r2SCAN run on NiAu2Zn (space group I-4m2) finished: lattice parameter a = 3.869 angstrom, lattice parameter c = 7.878 angstrom, mass density = 14.59 g/cm³, mean nearest-neighbour (NN) spacing = 2.736 angstrom
HSE06 run on M-yttrium orthotantalate (space group C2/c), under an applied pressure of 1.5 GPa finished: lattice parameter a = 6.948 angstrom, unit cell dimension b = 10.91 angstrom, lattice parameter c = 5.038 angstrom, mass density = 7.633 g/cm³, mean nearest-neighbour (NN) spacing = 1.955 angstrom, minimum distance from O to its nearest neighbors = 1.857 angstrom [experiment: YTaO4 (C2/c): b = 10.922 Å (powder X-ray diffraction, on the paper's own axes); YTaO4 (phase not stated) at ambient pressure: density = 7.5 g/cm³ (Nb-activated phosphor)]